Mn4AsPo3 (space group P-6m2)
functional: DFT-r2SCAN
largest atomic moment: 4.30 μB
magnetisation: 0.00 T
size of the spin polarisation at Fermi level: 0.00 %
lead of parallel spins over the best other order: -54 meV per magnetic atom

O$_{16}$V$_{10}$Zr (space group C222, no. 21)
functional: r2SCAN+U
largest atomic moment: 1.76 μB
magnetisation: 0.00 T
lead of parallel spins over the best other order: -60 meV per magnetic atom

InPaO4 (space group P2/c)
functional: DD-r2SCANH with spin-orbit coupling
computed band gap: 5.0 eV

AlFeGaO$_6$Rh (space group R3, no. 146)
functional: r2SCAN+U
shear modulus: 95 GPa
Young's modulus: 250 GPa

HgCdTe2 (space group R3m)
functional: DFT-HSE06
computed least direct gap: 0.59 eV
computed band gap with spin-orbit coupling: 0.29 eV

BF$_8$Sb (space group Cmcm, no. 63)
functional: r2SCAN+rVV10
bulk modulus: 15 GPa

AlVO3 (space group P-1)
functional: r2SCAN+U
shear modulus: 85 GPa
Young's modulus: 222 GPa

Fe$_5$Sn$_7$ (space group I4mm, no. 107)
functional: DFT-r2SCAN
shear modulus: 40 GPa
Young's modulus: 99 GPa

CuO$_3$Si (space group P2$_1$/m, no. 11)
functional: r2SCAN+U
magnetic moment: 0.0 μB/atom

Cd3RhO6 (space group Ia-3)
functional: DFT-r2SCAN
computed band gap: 0.2 eV

MgO$_{15}$V$_6$ (space group Cm, no. 8), (100) surface
functional: DFT-r2SCAN
surface energy: 0.4 J/m2

CaCoBH (space group P4/nmm)
functional: DFT-r2SCAN
volume: 12 Å³/atom

IrO$_6$YZr (space group I4mm, no. 107)
functional: DFT-r2SCAN
formation energy: -2.5 eV/atom

BiOF (space group P42/m)
functional: a fit to the RPA's screening (on r2SCAN's bands)
inverse range of the screening: 1.24 Å⁻¹

Hf$_2$N$_4$Si (space group Pnma, no. 62)
functional: PET-MAD, harmonic, on a structure that the potential relaxed and DFT didn't
lowest optical phonon at Γ (negative if imaginary) by a learned potential: 49 cm⁻¹
highest phonon at Γ without the LO shift by a learned potential: 931 cm⁻¹
lowest phonon among the waves that double the cell (negative if imaginary) by a learned potential: 50 cm⁻¹
most imaginary phonon (negative, or 0 if there is none) by a learned potential: 0 cm⁻¹
top of the phonon spectrum by a learned potential: 991 cm⁻¹
mean phonon frequency by a learned potential: 437 cm⁻¹

MnCuZnP2 (space group P1)
functional: r2SCAN+rVV10
density: 5.69 g/cm³
energy above competing phases: 98 meV/atom
cohesive energy: 3.53 eV/atom
states at Fermi level: 0.27 per eV per atom

MgO$_6$TiW (space group P3, no. 143)
functional: DFT-r2SCAN
shear modulus: 109 GPa
Young's modulus: 266 GPa

Cr5Ge (space group P42/mmc)
functional: DFT-r2SCAN
largest atomic moment: 1.81 μB
magnetisation: 0.00 T
size of the spin polarisation at Fermi level: 0.00 %
lead of parallel spins over the best other order: -24 meV per magnetic atom

LBO (LiB3O5) (space group Pna21)
functional: DFT-r2SCAN
electronic permittivity by r2SCAN: 2.56

AlBO$_3$ (space group C2/m, no. 12)
functional: DFT-r2SCAN
bulk modulus: 226 GPa
expt.: AlBO3 (R-3c): bulk modulus = 207.2 GPa (synchrotron powder XRD in a diamond anvil cell at room temperature)

CrSCl (space group I41/a)
functional: r2SCAN+rVV10
volume: 20 Å³/atom

Ba$_2$Te$_5$Ti$_2$ (space group P2$_1$/m, no. 11)
functional: DFT-r2SCAN
volume: 35 Å³/atom

MgO$_6$Os$_2$ (space group C2/m, no. 12)
functional: DFT-r2SCAN
volume: 11 Å³/atom

V2O5 (space group P21/c)
functional: r2SCAN+rVV10
magnetic moment: 0.0 μB/atom